1. Sc2GaInN4 (space group R3m), (0001)-plane biaxial strain: -1.5%: GGA-PBE volume 14.0 Å³/atom
2. CuSbSe2 (space group R3m): GGA-PBE volume 26.6 Å³/atom
3. In2Ga3Al3N8 (space group Pm), -1.5% biaxial strain in the (001) plane: PET-OMAD-S (machine-learned potential) volume 11.8 Å³/atom
4. BiTi (space group P6_3/mmc): GGA-PBEsol volume 23.1 Å³/atom
5. zircon-type LuPO4 (space group I41/amd), at 15 GPa: PBE+D3 volume 10.8 Å³/atom; vs lab value: LuPO4 (I41/amd) at ambient pressure: volume = 11.40 Å³/atom (diffraction)
6. 1T-TiTe2 (space group P-3m1), [1-100] axis strained uniaxially by +2.4%: DFT-LDA volume 25.7 Å³/atom; vs lab value: unstrained TiTe2 (P-3m1): volume = 26.76 Å³/atom (diffraction)
7. YSc2N3 (space group P-3m1): GGA-PBE volume 12.6 Å³/atom
8. B8 AlAs: GFN1-xTB (tight binding) (remark: doubtful: it relaxed to a cell whose proportions differ from the given one's by over 8%) volume 16.7 Å³/atom; vs lab value: AlAs (F-43m): volume = 22.67 Å³/atom (diffraction)